{"compound": "tetragonal ThIn", "space_group": "P4/mmm", "method": "r2SCAN", "atomic volume [A^3/atom]": 28.5, "expt.": "ThIn (Pbcm): volume = 29.22 Å³/atom (diffraction)"}